First-principles data

A N atom occupying an O lattice site (N_O) (site 1 of 3) in GeGa2O4 (Ama2) (1/24 substitution) was studied in r2SCAN0 (remark: doubtful), where its calculated maximum bandgap in the neighbourhood of the Fermi energy equals 3.397 eV.

Within r²SCAN, Ga substituting for Si (next to 1 Ge and 3 Si) in SiGe (P21/m) (1 in 16) is found to have a calculated maximum bandgap in the neighbourhood of the Fermi energy of 0.663 eV and a calculated HOMO-LUMO gap of 0.000 eV. In experiments on Si0.5Ge0.5 (alloy, amorphous), the optical gap is 1.43 eV (film, hydrogenated a-Si,Ge:H, about 50 at.% Ge, magnetron sputtered, Tauc plot).

Within LDA, NaAgCl6 (P-1) is found to have a calculated maximum bandgap in the neighbourhood of the Fermi energy of 1.447 eV and a calculated HOMO-LUMO gap of 0.642 eV.

A 2D sheet of W2Mo3Se10 was studied in GGA-PBEsol, where its calculated maximum bandgap in the neighbourhood of the Fermi energy equals 1.587 eV and its calculated HOMO-LUMO gap equals 1.587 eV.

A neutral native F interstitial (F_i) in KSnFBr2 (P2_1/m) (30-site supercell) was studied in RS-DDH, where its calculated maximum bandgap in the neighbourhood of the Fermi energy equals 2.573 eV, its calculated HOMO-LUMO gap equals 1.714 eV, its net spin magnetization integrated over the cell equals 1 μB and its maximum site-projected spin moment equals 0.278 μB.

Within HSE, a neutral N vacancy defect (v_N) (site 1 of 4) in GaAl2N3 (C2/m) (48-site supercell) is found to have a calculated maximum bandgap in the neighbourhood of the Fermi energy of 2.478 eV, a calculated HOMO-LUMO gap of 0.540 eV, a net spin magnetization integrated over the cell of 1 μB and a maximum site-projected spin moment of 0.122 μB. Experimentally, GaAl2N3 (alloy, P63mc) has a band gap of 4.87 eV (film, optical transmittance and reflectance).

Within HSE, an Ag atom occupying a Si lattice site (Ag_Si) in MgCu2SiSe4 (Pmn2_1) (1/4 substitution) is found to have a calculated maximum bandgap in the neighbourhood of the Fermi energy of 1.787 eV and a calculated HOMO-LUMO gap of 0.000 eV.

Within GGA-PBEsol, Cd substituting for Na in NaBaGaF6 (P312) (1 in 6) is found to have a calculated maximum bandgap in the neighbourhood of the Fermi energy of 4.694 eV and a calculated HOMO-LUMO gap of 0.265 eV.

Within HISS, a neutral As-on-In antisite (site 1 of 4) in In8As7Sb (R3) (32-atom cell) is found to have a calculated maximum bandgap in the neighbourhood of the Fermi energy of 0.557 eV and a calculated HOMO-LUMO gap of 0.557 eV.

Within PBEsol0+SOC, In8PAs6Sb (Cm) is found to have a calculated maximum bandgap in the neighbourhood of the Fermi energy of 0.500 eV and a calculated HOMO-LUMO gap of 0.500 eV.

Within GGA-PBEsol, a neutral Zn vacancy (site 2 of 6) in CdZn3O4 (Pm) (32-atom cell) (remark: doubtful: the moment doesn't fit the electron count, so bands are partly filled on this k-mesh) is found to have a calculated maximum bandgap in the neighbourhood of the Fermi energy of 0.435 eV and a calculated HOMO-LUMO gap of 0.000 eV. When CdZn3O4 (alloy, P63mc) is measured, the band gap is 2.46 eV (film, near-band-edge luminescence).

K2LaO6At (Fm-3m) was studied in TASK, where its calculated maximum bandgap in the neighbourhood of the Fermi energy equals 3.656 eV and its calculated HOMO-LUMO gap equals 1.550 eV.

Within HSE, O substituting for F (3-fold site) in Rb3LuF6 (C2/m) (1 in 18) is found to have a calculated maximum bandgap in the neighbourhood of the Fermi energy of 3.517 eV, a calculated HOMO-LUMO gap of 3.517 eV, a net spin magnetization integrated over the cell of 1 μB and a maximum site-projected spin moment of 0.893 μB.

Te substituting for Br in Cs2GeCl5Br (I4mm) (1 in 4) was studied in GGA-PBEsol (remark: doubtful), where its calculated maximum bandgap in the neighbourhood of the Fermi energy equals 0.489 eV.

fergusonite LuNbO4 (C2/c) was studied in sX-LDA, where its calculated maximum bandgap in the neighbourhood of the Fermi energy equals 5.149 eV and its calculated HOMO-LUMO gap equals 5.149 eV.

A Se atom occupying an As lattice site (Se_As) (site 2 of 3) in Ga3AlAs3Sb (R3m) (1/12 substitution) was studied in HSE, where its calculated maximum bandgap in the neighbourhood of the Fermi energy equals 0.249 eV and its calculated HOMO-LUMO gap equals 0.000 eV.

S substituting for O (2-fold site) in CaGa2As2O7 (R32) (1 in 21) was studied in WC, where its calculated maximum bandgap in the neighbourhood of the Fermi energy equals 3.237 eV and its calculated HOMO-LUMO gap equals 3.237 eV.

A Sr atom occupying a Ba lattice site (Sr_Ba) (site 2 of 2) in Ba3HfSn2O9 (P-3m1) (1/9 substitution) was studied in HSE, where its calculated maximum bandgap in the neighbourhood of the Fermi energy equals 4.463 eV and its calculated HOMO-LUMO gap equals 4.463 eV.

A Rh atom occupying a Ta lattice site (Rh_Ta) in M-type gadolinium tantalate (1/4 substitution) was studied in HSE (remark: doubtful), where its calculated maximum bandgap in the neighbourhood of the Fermi energy equals 1.664 eV.

Within DD-RSH-CAM, a Ge atom occupying a Ti lattice site (Ge_Ti) in ramsdellite-type titanium dioxide (1/8 substitution) is found to have a calculated maximum bandgap in the neighbourhood of the Fermi energy of 5.268 eV and a calculated HOMO-LUMO gap of 5.268 eV. Experiment gives undoped TiO2 (anatase, I41/amd) a band gap of 3.2 eV (bulk value).

A Rb atom occupying a Cs lattice site (Rb_Cs) in Cs2CaF4 (I4/mmm) (1/10 substitution) was studied in HSE, where its calculated maximum bandgap in the neighbourhood of the Fermi energy equals 8.169 eV and its calculated HOMO-LUMO gap equals 8.169 eV.

K substituting for Rb (4-fold site) in Rb2PdO2 (Cmc21) (1 in 12) was studied in MGGAC, where its calculated maximum bandgap in the neighbourhood of the Fermi energy equals 1.966 eV and its calculated HOMO-LUMO gap equals 1.966 eV.

Within optB88-vdW, a Zn atom occupying a Bi lattice site (Zn_Bi) in tetragonal scheelite BVO (Zn doping level: 12.5%) is found to have a calculated maximum bandgap in the neighbourhood of the Fermi energy of 2.135 eV and a calculated HOMO-LUMO gap of 0.000 eV.

An Al atom occupying a Mg lattice site (Al_Mg) (next to 2 S and 2 Te) in Mg2Zn2S3Te (Cm) (Al doping level: 25%) was studied in r²SCAN, where its calculated maximum bandgap in the neighbourhood of the Fermi energy equals 2.214 eV and its calculated HOMO-LUMO gap equals 0.000 eV.

ZnFePO5 (P-1) was studied in HSE, where its calculated maximum bandgap in the neighbourhood of the Fermi energy equals 3.404 eV, its calculated HOMO-LUMO gap equals 3.404 eV and its maximum site-projected spin moment equals 4.112 μB.

Within optB88-vdW, S substituting for O (site 1 of 3) in K2SrTa2O7 (I4/mmm) (1 in 14) is found to have a calculated maximum bandgap in the neighbourhood of the Fermi energy of 1.709 eV and a calculated HOMO-LUMO gap of 1.709 eV. In the lab, K2SrTa2O7 (I4/mmm) shows an optical gap of 3.8 eV (roughly, at an unstated temperature, by diffuse reflectance, on a powder).

Within HISS, an Au atom occupying a Mg lattice site (Au_Mg) in Ca3MgO4 (Pmmm) (1/4 substitution) (remark: doubtful) is found to have a calculated maximum bandgap in the neighbourhood of the Fermi energy of 2.677 eV.

In2GaAlP4 (P-4m2) was studied in WC, where its calculated maximum bandgap in the neighbourhood of the Fermi energy equals 1.163 eV and its calculated HOMO-LUMO gap equals 1.163 eV. Experimentally, Al0.25Ga0.25In0.5P (alloy, F-43m) has a band gap of 2.25 eV (disordered alloy, at direct-indirect crossover composition).

Within HSE, an O atom occupying a Br lattice site (O_Br) in a sheet of RhTeBr (1/12 substitution) is found to have a calculated maximum bandgap in the neighbourhood of the Fermi energy of 1.524 eV, a calculated HOMO-LUMO gap of 1.524 eV, a net spin magnetization integrated over the cell of 1 μB and a maximum site-projected spin moment of 0.598 μB.

Within r²SCAN, a neutral N vacancy (5-fold site) in Ca2VN3 (Cmc21) (36-atom cell) is found to have a calculated maximum bandgap in the neighbourhood of the Fermi energy of 0.804 eV and a calculated HOMO-LUMO gap of 0.378 eV.

A neutral native Fe interstitial (Fe_i) in RbAg2FeV2O8 (P-3) (42-site supercell) was studied in DD-RSH-CAM (remark: not the ground state; doubtful), where its calculated maximum bandgap in the neighbourhood of the Fermi energy equals 1.774 eV.

Within DD-r2SCANH, La3Au3Sb4 (I-43d) is found to have a calculated maximum bandgap in the neighbourhood of the Fermi energy of 0.970 eV and a calculated HOMO-LUMO gap of 0.970 eV. When La3Au3Sb4 (I-43d) is measured, the band gap is 0.15 eV (polycrystal, optical reflectivity).